Simulation summary

| Crystal | Space group | Case | Method | Remark | Result | observed |
|---|---|---|---|---|---|---|
| Ba₃MoO₆ | C2/m | - | r2SCAN+D3(BJ)-ATM | - | average ε∞ 4.468; n∞ (orientational average) 2.114 | - |
| chalcopyrite silver gallium disulfide | I-42d | - | r2SCAN | - | average ε∞ 6.242; n∞ (orientational average) 2.498 | electronic permittivity 5.7 (optical reflectivity), refractive index 2.32 (chalcopyrite) |
| NaAlSnSe₄ | I-4 | - | PBEsol | - | average ε∞ 5.951; n∞ (orientational average) 2.439; ne − no -0.016 | - |
| In₂Ga₄AlP₇ | Imm2 | - | PBEsol | doubtful | average ε∞ 10.51; n∞ (orientational average) 3.242 | - |
| CdZn₃S₃Se | R3m | - | r2SCAN+D3(BJ)-ATM | - | average ε∞ 5.682; n∞ (orientational average) 2.384 | - |
| lanthanum diselenide | Immm | +1.5% isotropic strain within the (010) plane | PBEsol | doubtful | average ε∞ 7.709; n∞ (orientational average) 2.776 | - |
| SrGeAs2O8 | C2/m | on the lattice of SrGeP2O8 | r2SCAN+D3(BJ)-ATM | - | average ε∞ 3.158; n∞ (orientational average) 1.777 | - |
| Cd8SeTe7 | P-4m2 | - | PBEsol | doubtful: two programs disagree under PBEsol | average ε∞ 9.057; n∞ (orientational average) 3.010 | - |
| Ga5P3Se3 | Pmm2 | - | PBEsol | doubtful | average ε∞ 9.612; n∞ (orientational average) 3.100 | - |
| BaZrO3 | I4/mcm | - | r2SCAN | - | average ε∞ 4.483; n∞ (orientational average) 2.117; ne − no 0.001 | BaZrO3 (Pm-3m): electronic permittivity 4 |
| AgInSnS₄ | I-4 | - | PBEsol | doubtful | average ε∞ 7.549; average κL at 300 K 2.774 W/(m·K); 300 K lattice thermal conductivity (LTC) transverse to the c axis 2.678 W/(m·K); lattice contribution to the c-axis thermal conductivity at 300 K 2.966 W/(m·K); average lattice thermal conductivity of the isotopically pure crystal at 300 K 2.791 W/(m·K); n∞ (orientational average) 2.748 | - |
| Ba₂ScSbO₆ | Fm-3m | - | PBEsol | - | average ε∞ 4.610; n∞ (orientational average) 2.147; ne − no 0.000 | - |
| KNaZn₂P₂ | P4mm | - | r2SCAN+D3(BJ) | doubtful | average ε∞ 7.481; n∞ (orientational average) 2.735 | - |
| delafossite LaCuO2 | R-3m | - | PBEsol | - | average ε∞ 4.965; n∞ (orientational average) 2.228; ne − no -0.115 | - |
| Cd2ScIn3O8 | R-3m | - | PBEsol | - | average ε∞ 4.836; n∞ (orientational average) 2.199; ne − no 0.009 | - |
| Ag₃NbSeTe₃ | R3m | in the unit cell of K₃NbSeTe₃ | PBEsol | doubtful | average ε∞ 8.161; n∞ (orientational average) 2.857 | - |
| silicon(IV) oxide | C2 | ε_[100] = +1.5%, uniaxial | r2SCAN+D4 | - | average ε∞ 1.974; n∞ (orientational average) 1.405 | unstrained SiO2 (amorphous): electronic permittivity 2.13; unstrained SiO2 (tridymite): refractive index 1.47 (average) |
| ZnTa2O6 | P42/mnm | +3% uniaxial strain along [001], other dimensions held | r2SCAN+D3(BJ) | - | average ε∞ 5.147; n∞ (orientational average) 2.269; ne − no 0.088 | - |
| K₂PdS₂ | Cmc2₁ | - | r2SCAN | - | average ε∞ 5.048; n∞ (orientational average) 2.247 | - |
| ScInZnSe3 | Cmcm | +2% biaxial strain in the (010) plane | PBEsol | doubtful | average ε∞ 10.86; n∞ (orientational average) 3.295 | - |
| MgIn₂SiO₆ | R-3 | - | PBEsol | - | average ε∞ 4.351; n∞ (orientational average) 2.086; ne − no -0.056 | - |
| Sr₅MgSe₅S | Cm | - | PBEsol | - | average ε∞ 5.559; n∞ (orientational average) 2.358 | - |
| CsKBe₂Br₆ | Cm | +1.5% (100) biaxial strain, out-of-plane dimension fixed | PBEsol | - | average ε∞ 2.915; n∞ (orientational average) 1.707 | - |
| CuAu₅As₂ | I4/mmm | - | r2SCAN | doubtful | average ε∞ 12.85; n∞ (orientational average) 3.584 | - |